First-principles data

When CaMg2Sb2 [P-3m1] is calculated with r²SCAN, the average volume per atom is 28.5 Å³/atom. When it is measured, the volume is 28.51 Å³/atom (diffraction).